Computed values

Mg_Cd in intermetallic SrPdCdGa2 [Cmme, No. 67] (1 in 6) was studied in GGA-PBEsol, where its substitution energy E_sub equals 0.01 eV.
The (111) surface of Li2O [Fm-3m] (5.3 Å film) was studied in HSE06@PBE, where its computed band gap equals 4.18 eV. In experiments on bulk Li2O (Fm-3m), the band gap is 8.0 eV.
Cl_Se in Sn2S3Se [P2/m, No. 10] (1 in 4) was studied in r2SCAN meta-GGA (remark: doubtful: it includes the strain energy of another functional's geometry), where its substitution energy E_sub equals -0.38 eV.
Within PBE+D3(BJ), a (001)-oriented surface of argutite (GeO2) (4.4 Å film) (remark: doubtful: it includes the strain energy of another functional's geometry) is found to have a surface energy γ of 2.49 J/m².
alpha-Sr2CrO4 was studied in GGA-PBEsol, where its volume per atom equals 12.7 Å³ per atom. In experiments on Sr2CrO4 (Pna21), the volume is 14.80 Å³/atom (diffraction).
Within GGA-PBEsol, neutral C_Si in SnSi3C4 [P-43m, No. 215] (32-atom cell) is found to have a computed largest eigenvalue gap in the neighborhood of the Fermi level of 1.585 eV and a computed HOMO-LUMO gap of 1.585 eV.
Within DFT-LDA, neutral V_In in InSc3N4 (indium scandium nitride) [Pmm2, No. 25] (32-atom cell) is found to have a computed largest eigenvalue gap in the neighborhood of the Fermi level of 1.468 eV and a computed HOMO-LUMO gap of 0.000 eV.
Within RPBE, Cu substituting for Ni in Pt2PdNiSi4 [Pm] (1 in 4) (remark: doubtful: it includes the strain energy of another functional's geometry) is found to have a substitution energy E_sub of 1.16 eV.
Within r²SCAN+D3(BJ), Cd_Al (site 2 of 3) in Ga5Al3Se8 (gallium aluminum selenide) [P3m1, No. 156] (1 in 12) is found to have a total spin moment ms of the cell of 1 μB and a largest single-site spin moment (m_max) of 0.059 μB.
Within r2SCAN meta-GGA, the (11-20) surface of MgZnO2 [R3m] (9.8 Å film) is found to have an E_vac − E_CBM of 3.45 eV.
Within WC, ZrSiGe2O8 [P2/m, No. 10] (remark: doubtful: it includes the strain energy of another functional's geometry) is found to have an enthalpy of mixing ΔH_mix from the P2/m end members ZrGe3O8 and ZrSi3O8 of 8.427 meV/atom.
A (11-20)-oriented surface of Ga3Al2Sb5 (gallium aluminum antimonide) [R3m, No. 160] (8.7 Å film) was studied in PET-OMat-S+D3(BJ) (machine-learned potential), where its surface energy γ equals 0.70 J/m².
Within MACE-MPA-0 (machine-learned potential), C_N (next to 3 Hf and 3 Ti) in HfZr2TiN4 (hafnium zirconium titanium nitride) [R3m, No. 160] (1 in 16) is found to have a substitution energy E_sub of 1.42 eV.
Within RPBE, defect chalcopyrite MnGa2S4 is found to have a largest single-site spin moment (m_max) of 4.455 μB.
Neutral V_Y (6-fold site) in Y2SSe2 [P-6m2, No. 187] (under -1% of biaxial strain in the (0001) plane (on the ordered crystal's own axes), 35-atom cell, from the pure elements) was studied in GGA-PBE (remark: doubtful: it includes the strain energy of another functional's geometry), where its formation enthalpy equals 6.53 eV.
NbSSe [P-6m2] was studied in GFN1-xTB (tight binding), where its electronic density of states near the Fermi level (within about 0.4 eV) equals 1.044 states/eV per atom.
HfZrCl8 (hafnium zirconium chloride) [P2, No. 3] was studied in PBE+D3(BJ), where its volume per atom equals 27.7 Å³ per atom.
A (10-10)-oriented surface of wurtzite GaAs [P63mc, No. 186] (13.9 Å film) was studied in GGA-PBEsol, where its surface energy γ equals 0.59 J/m². When GaAs (zinc-blende, F-43m) is measured, the surface energy is 0.86 J/m² ((110) face).
Within MACE-MPA-0 (machine-learned potential), sinoite (Si2N2O) is found to have a volume per atom of 12.2 Å³ per atom. As measured, Si2N2O (Cmc21) has a volume of 11.70 Å³/atom (diffraction).
P_C (site 1 of 6) in TaSi5C6 [P3m1, No. 156] (4.17% P) was studied in r2SCAN meta-GGA (remark: doubtful: the average over energy may be far from the value at the Fermi level itself, and can even change the other way), where its electronic density of states near the Fermi level (within about 0.4 eV) equals 0.138 states/eV per atom.
Within GGA-PBEsol, the (11-20) surface of GaAlN2 [P3m1] (7.9 Å film) is found to have a computed band gap of 2.15 eV.
Within GGA-PBE, a (11-20)-oriented surface of Sn2CGe [P3m1, No. 156] (3.9 Å film) is found to have a VBM depth below vacuum of 4.16 eV.
A (11-20) slab of intermetallic CoPdNi (about 8 Å thick, with Fe for the outermost Pd) was studied in r2SCAN meta-GGA, where its computed band gap equals 0.00 eV.
A (010)-oriented surface of orthorhombic CsPbBr3 (6.8 Å film) was studied in GGA-PBEsol, where its computed direct gap Eg,dir equals 3.441 eV.
TiBr3Cl [P2] was studied in PBE+D3(BJ), where its volume per atom equals 28.3 Å³ per atom.
Ge2SSe [P21/m, No. 11] was studied in rVV10 (remark: doubtful), where its average electron effective mass equals 0.31 m_0.
Neutral V_Pb in PbS (lead sulfide) [I4/mmm, No. 139] (under +2.25% of biaxial strain in the (001) plane, 32-atom cell, Pb-rich) was studied in optB86b-vdW (remark: doubtful: it includes the strain energy of another functional's geometry), where its formation enthalpy equals 2.95 eV.
LaYRu6B4 (lanthanum yttrium ruthenium boride) [P6/mmm, No. 191] was studied in MACE-MPA-0 (machine-learned potential), where its Debye temperature ΘD from the average sound velocity equals 384.5 K.
Neutral V_Cd in hexagonal CdTe (36-atom cell) was studied in HSE06 hybrid DFT, where its computed largest eigenvalue gap in the neighborhood of the Fermi level equals 1.367 eV, its computed HOMO-LUMO gap equals 0.000 eV, its total spin moment ms of the cell equals 2 μB and its largest single-site spin moment (m_max) equals 0.168 μB. Measurements on CdTe (P63mc) find a band gap of 1.47 eV (film, UV-Vis absorption).
A (100)-oriented surface of TlBiSSe [C2/m, No. 12] (22.6 Å film) was studied in GGA-PBE, where its computed direct gap Eg,dir equals 0.629 eV. Experimentally, bulk TlBiSSe (trigonal layered, hexagonal setting, S/Se disordered, R-3m) has a band gap of 0.03 eV (2 K, infrared magneto-transmission).
Within PET-OMat-S (machine-learned potential), Ni_Si in ZrSi2 (zirconium silicide) [Fddd, No. 70] (1 in 24) is found to have a substitution energy E_sub of 1.01 eV.
The (110) surface of Nb2Mo3 [I4/mmm] (4.5 Å film) was studied in r2SCAN meta-GGA, where its work function Φ equals 4.36 eV.